First-principles data

Calculations on trigonal PdF3 (P321, trigonal) with PET-MAD-S 1.6 (machine-learned potential) yield a formation energy of -1.4 eV per atom. Experimentally, PdF3 (R-3) has a formation enthalpy of -482 kJ/mol.

Calculations on monoclinic Zn3BPO7 (Cm, monoclinic) with r²SCAN yield a mean electron effective mass of 0.44 electron masses.

Calculations on Zn3Al5 (R-3m) with MACE-MPA-0 (machine-learned potential) yield an elastic constant C44 of 24.55 GPa, a highest zone-centre vibration of the computed cell of 285.2 cm⁻¹, a Poisson's ratio (Hill average) of 0.390, a longitudinal speed of sound in a polycrystal of 4.681 km/s, a transverse speed of sound in a polycrystal of 1.991 km/s and an elastic Debye temperature of 265.3 K.

Calculations on the (110) face of cubic NbVMo2 (Fm-3m, cubic) (8.8 Å slab) with HISS+SOC (remark: doubtful: it includes the strain energy of another functional's geometry) yield a surface energy of 3.0 J/m².

Calculations on the (100) face of tetragonal Fe4Co3Pd (I4/mmm, tetragonal) (3.8 Å slab) with HISS yield a density of states within about 0.2 eV of the Fermi level of 0.100 states/eV per atom, a spin polarisation near the Fermi level of 89.86 % and a largest spin moment on one atom of 3.361 μB.

Calculations on the (110) face of orthorhombic NaO (Cmce, orthorhombic) (8.6 Å slab) with r2SCAN+D3(BJ)-ATM yield an ionization potential of 3.5 eV.

Calculations on a substitutional H impurity at the O site (4-fold site) in high-pressure clinoenstatite (MgSiO3) (C2/c, monoclinic) (site fraction 1/24) with r²SCAN (remark: doubtful: the cell isn't fully relaxed) yield a net spin moment of the cell of 1 μB and a largest spin moment on one atom of 0.132 μB.

Calculations on the neutral Li interstitial in monoclinic Cd3In2GeO8 (Cm, monoclinic) (28 atoms per supercell, pure elements as reference) with WC (remark: doubtful: it includes the strain energy of another functional's geometry) yield a formation energy of -1.3 eV.

With HSE06, we obtain for the (0001) face of rhombohedral Mg4PdZn2 (R-3m, rhombohedral) (21.6 Å slab) a work function of 3.3 eV.

With r²SCAN, we obtain for a neutral Co antisite on the Ni site (site 1 of 2) in hexagonal CoPtNi6 (P-6m2, hexagonal) (simulation box of 24 atoms) a density of states within about 0.4 eV of the Fermi level of 1.224 states/eV per atom, a spin polarisation near the Fermi level of -74.90 %, a net spin moment of the cell of 21.45 μB and a largest spin moment on one atom of 2.099 μB.

Calculations on a substitutional La impurity at the Ba site (site 2 of 2) in hexagonal BaGaGe (P6_3/mmc, hexagonal) (site fraction 1/12) with PBEsol yield a density of states within about 0.4 eV of the Fermi level of 0.438 states/eV per atom.

Calculations on hexagonal HfTiN2 (P6_3/mmc, hexagonal) with MS1 yield a density of states within about 0.4 eV of the Fermi level of 0.121 states/eV per atom.

Calculations on the (110) face of orthorhombic PtNiCu3 (Imm2, orthorhombic) (4.2 Å slab) with PBEsol yield a work function of 5.3 eV.

Calculations on a neutral Ca monovacancy in tetragonal Ca2Ag3AlSn4 (P-4m2, tetragonal) (simulation box of 30 atoms) with PBEsol yield a density of states within about 0.4 eV of the Fermi level of 0.285 states/eV per atom.

With LDA, we obtain for the (110) face of orthorhombic Ba2CdP2 (Cmc2_1, orthorhombic) (12.9 Å slab) an ionization potential of 2.8 eV.

With PET-OMAD-S (machine-learned potential), we obtain for rhombohedral GaAl4N2As3 (R3m, rhombohedral) an elastic constant C44 of 35.34 GPa, a Poisson's ratio (Hill average) of 0.339, a Vickers hardness (empirical estimate) of 4.785 GPa, a longitudinal speed of sound in a polycrystal of 5.656 km/s, a transverse speed of sound in a polycrystal of 2.792 km/s and an elastic Debye temperature of 358.9 K.

With HSE06, we obtain for a substitutional Mg impurity at the Al site (next to 4 N) in hexagonal Al3N2As (P6_3mc, hexagonal) (site fraction 1/24) a substitution energy of -0.9 eV.

Calculations on a neutral N monovacancy (next to 1 Al and 3 Ga) in cubic InGa6AlN8 (F-43m, cubic) (32 atoms per supercell, pure elements as reference) with r²SCAN yield a formation energy of 4.6 eV.

With PET-MAD-S 1.6 (machine-learned potential), we obtain for orthorhombic Ga2AlN2P (Imm2, orthorhombic) an elastic Debye temperature of 585.9 K.

Calculations on a substitutional O impurity at the S site in tetragonal Cs3RbS2 (P-4m2, tetragonal) (site fraction 1/16) with r2SCAN+rVV10 yield a substitution energy of 0.8 eV.

With LAK, we obtain for monoclinic Sn3GeSi12 (Cm, monoclinic) a density of states within about 0.4 eV of the Fermi level of 0.073 states/eV per atom.

Calculations on a substitutional Ge impurity at the Sb site in rhombohedral Cs3SbTe3 (R3m, rhombohedral) (site fraction 1/4) with PBEsol (remark: doubtful) yield a computed widest gap near the Fermi level of 0.472 eV.

With HSE12, we obtain for the (100) face of tetragonal Mg2Zn3Te5 (I-4m2, tetragonal) (6.6 Å slab) a computed smallest direct gap of 2.858 eV.

Calculations on Cu substituting for Li (site 2 of 2) in hexagonal LiO (P63/mmc) (25% Cu) with HSE06 yield a computed widest gap near the Fermi level of 2.559 eV, a computed gap between filled and empty levels of 0.807 eV, a net spin moment of the cell of 2 μB and a largest spin moment on one atom of 0.837 μB. When undoped LiO (P63/mmc) is measured, the optical gap is 3.0 eV (powder, 295 K, UV/Vis diffuse reflectance).